First-principles data

crystal  space group  case  theory  remark  result  expt.
Rh2LaB2N (100) surface  I4/mmm, no. 139  film thickness 3.9 Å  PET-OMat-S (machine-learned potential)  -  surface energy 1.54 J/m²  -
Cu2PbO2  I4_1/amd, no. 141  -  DFT (r2SCAN)  -  mean electron effective mass 0.36 electron masses  -
V5S4  I4/m, no. 87  iodine-on-sulfur substitution, 1-in-12 replacement  DFT (r2SCAN)  -  lattice constant a 9.006 Å; lattice constant c 3.207 Å; mean distance from the doped site to its 6 nearest neighbours 2.674 Å; change in volume per atom 2.953 %  -
Hf2S  P63/mmc  -  vdW-DF-cx  -  density of states within about 0.2 eV of the Fermi level 0.412 states/eV per atom  -
Pd3Hf  Pm-3m, no. 221  neutral vacancy on the palladium sublattice, in the hafnium-rich limit, using a cell of 32 atoms  DFT (r2SCAN)  -  formation energy 1.27 eV  -
TaCaBa2O6 (010) surface  C2/m, no. 12  film thickness 11.9 Å  WC  -  work function 5.35 eV  -
In4PAsSb2  I-42m, no. 121  magnesium-on-indium substitution, 1-in-16 replacement  AM05  doubtful: it includes the strain energy of another functional's geometry  substitution energy -0.01 eV  -
ZnFeSc2C  C2/m, no. 12  -  PBEsol+SOC  -  density of states within about 0.4 eV of the Fermi level 0.415 states/eV per atom  -
Co4Nb2VHf5  I4/mmm, no. 139  -  hybrid DFT (HSE06)  -  calculated band gap 0.00 eV  -
YTe2  -  (100) thin film, about 11 Å thick, with sulfur in place of the outermost tellurium  DFT (r2SCAN)  -  work function 5.95 eV  -
PtNb2S4Se2  C2/m  neutral Pt-on-S antisite (next to 3 Nb), 27-atom cell, from the pure elements  PET-OMAD-S (machine-learned potential)  doubtful: it includes the strain energy of another functional's geometry  formation energy 2.05 eV  -
BaS3  Aea2, no. 41  bismuth-on-sulfur substitution (5-fold site), 1-in-24 replacement  hybrid DFT (HSE06)  -  lattice constant a 7.257 Å; lattice constant b 8.373 Å; lattice constant c 7.737 Å; mean distance from the doped site to its 2 nearest neighbours 2.490 Å; change in volume per atom 1.653 %  -
WNb2HfN4  P-6m2, no. 187  -  PET-OMat-S (machine-learned potential)  -  lowest optical phonon at the zone centre (negative if imaginary) 87.84 cm⁻¹  -
In5Y4Ba (110) surface  P4/mmm, no. 123  film thickness 10.7 Å  hybrid DFT (HSE06)  doubtful: it includes the strain energy of another functional's geometry  surface energy 0.78 J/m²  -
In4TlI5  C2/m, no. 12  neutral vacancy on the indium sublattice (site 2 of 2), 30-atom supercell, referenced to the pure elements  DFT (r2SCAN)  doubtful: it includes the strain energy of another functional's geometry  formation energy 0.46 eV  -
Pt2LuYLi2Ge2  P-4m2, no. 115  -  DFT (PBEsol)  -  energy of mixing from LiLuPtGe and LiYPtGe in the F-43m structure 0.13 meV/atom  -
AgBS2  -  (001) thin film, ca. 9 Å thick, in the ordered crystal's own setting, outermost S sites occupied by Te  TASK  -  electron affinity 3.52 eV  -
TiZnO3 (110) surface  Cmc2_1, no. 36  film thickness 11.8 Å  DFT (r2SCAN)  -  electron affinity 4.27 eV  -
MnTiSc2Si2 (001) surface  P-4m2, no. 115  film thickness 21.1 Å  DFT (PBEsol)  -  work function 2.94 eV  -
Cd2SeTe  Pmc2_1, no. 26  arsenic-on-selenium substitution, 1-in-8 replacement  DFT (PBEsol)  -  substitution energy 1.86 eV  -
SnSr2O4  P4_2/ncm, no. 138  silicon-on-tin substitution, 1-in-4 replacement  hybrid DFT (HSE06)  -  calculated widest gap near the Fermi level 4.649 eV; calculated gap between filled and empty levels 4.649 eV  undoped SnSr2O4 (Cmce): optical gap 4.6 eV (roughly, at an unstated temperature, by optical absorption)
Co2PtNiAl2  P4mm  -  PBEsol+DMFT  -  largest lasting moment of a d shell in the paramagnet 0.728 μB; largest instantaneous moment of a d shell 1.546 μB; mass enhancement of the quasiparticles 1.809  -
SnCu2BeSe4  I-4, no. 82  lead-on-tin substitution, 1-in-4 replacement  SG4  -  substitution energy 0.74 eV  -
Au5Rb7O2  Immm, no. 71  nitrogen-on-oxygen substitution, 1-in-4 replacement  DFT (PBEsol)  doubtful: the cells may differ in a second way, such as a distortion that only some of them made, so their differences needn't come from the stated change  lattice constant a 5.538 Å; lattice constant b 9.456 Å; lattice constant c 16.58 Å; change in volume per atom 0.318 %  -